First-principles data

[DFT-PBEsol] orthorhombic Nb2C (Pnma): V/N = 14 Å³ per atom
[DFT-HSE06] tetragonal Sr2AgSbO6 (I4/m): V/N = 13 Å³ per atom
[DFT-r2SCAN] Ba4Cu4TeSSe4 (P-1): V/N = 26 Å³ per atom
[PBEsol+D3(BJ)] monoclinic CsHg2TlTe2Se2 (C2): V/N = 33 Å³ per atom
[PET-OMat-S+D3(BJ) (machine-learned potential)] monoclinic Rb6Na2Au4BiSb3 (Cm): V/N = 34 Å³ per atom
[DFT-PBEsol] rhombohedral CrB2 (R-3m): V/N = 8 Å³ per atom; vs experimental value: CrB2 (P6/mmm): volume 7.82 Å³/atom (diffraction)
[PET-OMat-S (machine-learned potential)] tetragonal Mn2IrCo2AuAl2 (P-4m2): V/N = 13 Å³ per atom
[DFT-r2SCAN] orthorhombic ordered Cd0.2Hg0.8S0.2Te0.8 (Imm2): V/N = 33 Å³ per atom
[SevenNet-l3i5 (machine-learned potential)] cubic Cs3TeO4F (P-43m): V/N = 27 Å³ per atom
[PET-OMAD-S (machine-learned potential)] tetragonal ZnIn8 (I4/mmm): V/N = 24 Å³ per atom
[DFT-r2SCAN] tetragonal AuGaTe2 (I-42d): V/N = 30 Å³ per atom
[MACE-MPA-0 (machine-learned potential)] orthorhombic MnFe3PtNi3 (Imm2): V/N = 12 Å³ per atom
[DFT-PBEsol] monoclinic YLuZn2P2O2 (P2/m): V/N = 16 Å³ per atom
[rev-vdW-DF2] tolbachite (CuCl2) (C2/m): V/N = 21 Å³ per atom; vs experimental value: volume 21.92 Å³/atom (diffraction)
[DFT-PBEsol] rhombohedral Co2Pd2Ni (R3m): V/N = 12 Å³ per atom
[SevenNet-0 (machine-learned potential)] orthorhombic Sc3CoCu2 (Cmmm): V/N = 17 Å³ per atom
[r²SCAN+D4] orthorhombic Hg3S2Se (Cmc21): V/N = 27 Å³ per atom
[DFT-PBEsol] orthorhombic Zn2InSiAs4 (Fmm2): V/N = 23 Å³ per atom
[DFT-PBEsol] tetragonal YAgCu (I4mm): V/N = 19 Å³ per atom
[MACE-MPA-0 (machine-learned potential)] tetragonal SrMg4 (I4/m): V/N = 28 Å³ per atom; vs experimental value: SrMg4 (P63/mmc): volume 30.15 Å³/atom (diffraction)
[DFT-PBEsol] hexagonal Ca3InN3 (P63/m): V/N = 17 Å³ per atom
[DFT-HSE06] trigonal ordered AlAs0.25Sb0.75 (P3m1): V/N = 28 Å³ per atom
[MACE-MPA-0 (machine-learned potential)] orthorhombic Sr2Bi2O5 (Pnma): V/N = 20 Å³ per atom
[PET-OMAD-S (machine-learned potential)] trigonal ordered YPt2In0.5Ga0.5 (P-3m1): V/N = 19 Å³ per atom